Crystal & Symmetry & Case & observed & Theory & Remark & Computed band gap [eV] \\
\hline
TiHfCN & P4/mmm & - & - & optB88-vdW & - & 0.00 \\
Hf$_{4}$TiSSe$_{9}$ & P3m1 & - & - & vdW-DF3-opt1 & doubtful: the gap is so narrow that the bands may be crossed or inverted & 0.06 \\
Ta2ReS3Se3 & Cm & - & - & r²SCAN+D3(BJ) & - & 0.00 \\
BaScAgSe$_{3}$ & P2$_{1}$/m & -1.6% isotropic strain within the (001) plane & - & TASK & - & 1.41 \\
Sr$_{2}$Ga$_{2}$Bi & Cmmm & - & - & hybrid DFT (HSE06) & - & 0.00 \\
WMo & Fd-3m & - & - & r²SCAN+SOC & - & 0.00 \\
β-Nb$_{2}$C & P$\bar{3}$1m & -1% strain applied along the [11$\bar{2}$0] axis & unstrained NbC0.5 (alloy, orthorhombic): band gap 0 eV (a metal, no gap) & DFT-PBEsol & - & 0.00 \\
AsOF & P2$_{1}$ & +0.5% isotropic strain within the (010) plane & - & AK13 & - & 4.85 \\
TiRh$_{7}$ & Fm$\bar{3}$m & -1% isotropic strain within the (110) plane & - & hybrid DFT (HSE06) & - & 0.00 \\
Sr2CaCoS6 & P21/c & - & - & hybrid DFT (HSE06) & doubtful: the run may have ended in a false, metastable or unconverged electronic or spin state & 0.00 \\
Y$_{4}$Au$_{3}$Zn & P4/mmm & -3% (001) biaxial strain, out-of-plane dimension fixed & - & DFT-PBEsol & - & 0.00 \\
TiV$_{2}$Mo & Fm$\bar{3}$m & - & - & DFT (LDA) & - & 0.00 \\
Y$_{2}$GaInN$_{4}$ & Cmmm & - & - & TPSS & doubtful: the cell's symmetry or starting geometry may have kept it from a lower structure & 0.50 \\
VNb9 & P4/mmm & - & - & MS-B86bl & - & 0.00 \\
AuNiSn & P$\bar{6}$2m & +1.6% (11$\bar{2}$0) biaxial strain, out-of-plane dimension fixed & - & hybrid DFT (HSE06) & - & 0.00 \\
AlB5N5Sb & P-6m2 & - & - & MGGAC & - & 0.00 \\
Hf$_{3}$Ru$_{2}$Ni & P4/mmm & - & - & HSEsol & - & 0.00 \\
NiIn$_{4}$ & I4/mmm & - & - & MS0 & - & 0.00 \\
beta-GaSe & - & +1% strain applied along the [0001] axis & unstrained GaSe (P63/mmc): band gap 2.01 eV (295 K, photoluminescence peak) & DFT (r2SCAN) & - & 1.58 \\
LaAuIn$_{5}$ & P4/mmm & - & - & hybrid DFT (HSE06) & - & 0.00 \\
C$_{26}$H$_{16}$O$_{2}$ & P2$_{1}$/c & - & - & B1WC & - & 2.68 \\
Zr2W3TiC6 & P4mm & -1% biaxial strain in the (100) plane & - & r²SCAN-L & - & 0.00 \\
HfCrN & P4/nmm & +1% strain applied along the [001] axis & - & hybrid DFT (HSE06) & - & 0.00 \\
HgCd3TeSe3 & R3m & - & - & hybrid DFT (HSE06) & - & 0.94 \\
IrCo$_{6}$Pt$_{5}$ & Cmmm & - & - & PBEsol+DMFT & - & 0.00 \\
Na$_{6}$Si$_{2}$O$_{7}$ & P2/c & - & - & hybrid DFT (HSE06) & - & 5.02 \\
LiAgBa$_{2}$Te$_{2}$F$_{2}$ & P$\bar{4}$m2 & - & - & LMBJ & - & 2.93 \\
Sc$_{2}$GaSb & Cmcm & -2.4% strain applied along the [001] axis & - & HSEsol & - & 0.00 \\
Co6AlGaSi4 & P6/mmm & - & - & HISS & - & 0.00 \\
Hf$_{2}$Zr$_{5}$C$_{3}$N$_{4}$ & R3m & - & - & DFT-PBEsol & - & 0.00 \\
Ca$_{2}$LaYGa$_{4}$Si$_{4}$ & C2/m & - & - & hybrid DFT (HSE06) & - & 0.00 \\
Pb4MgS5 & I4 & - & - & DFT (r2SCAN) & - & 1.37 \\